Simulation summary

CdB2O4 [C2/c]
functional: HSE
formation energy: -2.12 eV/atom

Sc2FeAlSi [C2/m]
functional: r²SCAN
density: 3.80 g/cm³
energy above competing phases: 94 meV/atom
cohesive energy: 4.70 eV/atom
states at Fermi level: 0.50 per eV per atom

VLuO4 [P4/nbm, no. 125]
functional: r²SCAN
net magnetic moment: 0.00 μB/atom

Fe4KCsO7 [F-43m, no. 216]
functional: r²SCAN
calculated least direct gap: 1.86 eV

Y2CaSe4 [P2/m, no. 10]
functional: HSEsol
net magnetic moment: 0.00 μB/atom

K2NiF4-type MgK2F4
functional: HSE
calculated band gap: 8.68 eV

NbRuO4 [I4_1md, no. 109]
functional: a test of r2SCAN's magnetic order (no splitting calculated)
mean altermagnetic splitting in HSE06: 0.000 eV

SnCoSc [P6_3mc, no. 186]
functional: r²SCAN
net magnetic moment: 0.00 μB/atom

Zn3LaP3 [P6_3/mmc, no. 194]
functional: GGA-PBE
density: 4.89 g/cm³
energy above competing phases: -39 meV/atom
cohesive energy: 3.21 eV/atom

MgYbS2 [P4/mmm, no. 123]
functional: r²SCAN
net magnetic moment: 0.00 μB/atom

Zn2AcGeSi [I4mm, no. 107]
functional: r2SCAN+rVV10
bulk modulus: 79 GPa

CdHgS2 [I-42d, no. 122]
functional: HSE
calculated band gap: 1.25 eV

CaCu5-type Co5Y
functional: r²SCAN
largest atomic moment: 1.85 μB
magnetisation: 1.12 T
size of the spin polarisation at Fermi level: 79 %
lead of parallel spins over the best other order: 71 meV per magnetic atom
expt.: ordered moment = 1.48 μB (for Co, 290 K, neutron powder diffraction), saturation magnetisation = 1.06 T (hexagonal)

Bi2Gd [C2/m, no. 12]
functional: r²SCAN
volume: 30.3 Å³/atom

AgTcO5P [Pna2_1, no. 33]
functional: r²SCAN
formation energy: -1.64 eV/atom

Cd2SrTeO6 [P-1, no. 2]
functional: r2SCAN+rVV10
formation energy: -1.80 eV/atom